According to r2SCAN+rVV10, Ti3CN in P3m1 has an atomic volume of 11.6 A^3/atom.
According to DFT (r2SCAN), Cu₂Mg₇S₈ in P3̄m1 has an atomic volume of 17.1 A^3/atom.
At the DFT (r2SCAN) level, MgTaOs2 in Fm-3m shows an atomic volume of 15.3 A^3/atom.
According to DFT (r2SCAN), Ti2WIn in P4/mmm has an atomic volume of 17.4 A^3/atom.
At the DFT (r2SCAN) level, HfB in Cmcm shows an atomic volume of 12.9 A^3/atom.
At the DFT (r2SCAN) level, TiTa₃W₄ in Im3̄m shows an atomic volume of 16.6 A^3/atom.
At the DFT (r2SCAN) level, Be₃Ga₈GeSi₂B₂As₁₆ in P4̄ shows an atomic volume of 20.1 A^3/atom.
At the DFT (PBEsol) level, rocksalt CdO shows an atomic volume of 12.9 A^3/atom. When it is measured, the volume is 12.94 Å³/atom (diffraction).
According to DFT (r2SCAN), double perovskite NaCa₂IO₆ has an atomic volume of 12.7 A^3/atom.
At the r2SCAN+rVV10 level, BeGeN₂ in I4̄2d shows an atomic volume of 9.2 A^3/atom.
According to DFT (r2SCAN), Hf₂SnO₆ in P4₂/mnm has an atomic volume of 12.4 A^3/atom.
At the DFT (r2SCAN) level, PdAlO2 in R-3m shows an atomic volume of 10.4 A^3/atom.
At the DFT (r2SCAN) level, CoNi₇Si₈ in P1̄ shows an atomic volume of 11.8 A^3/atom.
According to DFT (r2SCAN), Hf₅AlSn₃ in P6₃/mcm has an atomic volume of 20.8 A^3/atom.
According to DFT (r2SCAN), Mo₂Ni₃P in P6₃/mmc has an atomic volume of 11.8 A^3/atom.
According to DFT (r2SCAN), Rb2K2Ge9 in I4mm has an atomic volume of 32.0 A^3/atom.
At the r2SCAN+rVV10 level, Ta₄C₂N in P6₃/mmc shows an atomic volume of 12.2 A^3/atom.
At the DFT (r2SCAN) level, TiTaB₃ in Cmcm shows an atomic volume of 9.6 A^3/atom.
At the r2SCAN+rVV10 level, TaTe in P6̄m2 shows an atomic volume of 21.1 A^3/atom.
At the DFT (r2SCAN) level, Hf₂ReAl in Fm3̄m shows an atomic volume of 18.0 A^3/atom.
At the DFT (r2SCAN) level, Ge₂Si₂O₇ in C2/c shows an atomic volume of 15.4 A^3/atom.
According to DFT (r2SCAN), MgTa4N3 in R-3m has an atomic volume of 12.5 A^3/atom.
At the DFT (r2SCAN) level, Hf₄Ir₂In₅ in P2/m shows an atomic volume of 20.9 A^3/atom.
According to DFT (PBEsol), Cu₂GaAlS₄ in I4̄2m has an atomic volume of 18.1 A^3/atom.
At the DFT (r2SCAN) level, LaCoSi in P4/nmm shows an atomic volume of 20.2 A^3/atom.
At the DFT (r2SCAN) level, LiSi2N3 in P31 shows an atomic volume of 9.6 A^3/atom.
According to DFT (r2SCAN), Ta₃Ru in P4/mmm has an atomic volume of 16.8 A^3/atom.
At the DFT (r2SCAN) level, Cs3ScNb2O8 in P-3m1 shows an atomic volume of 19.4 A^3/atom.
At the DFT (r2SCAN) level, TaCoSi in Pnma shows an atomic volume of 13.0 A^3/atom.
According to DFT (r2SCAN), YGa₃ in P6₃/mmc has an atomic volume of 19.2 A^3/atom.
According to DFT (r2SCAN), Ti₄Mn₂O in Fd3̄m (without spin polarization) has an atomic volume of 12.7 A^3/atom.
According to DFT (r2SCAN), Ca4Ag4Bi2O9 in P-3 (no spin) has an atomic volume of 15.0 A^3/atom.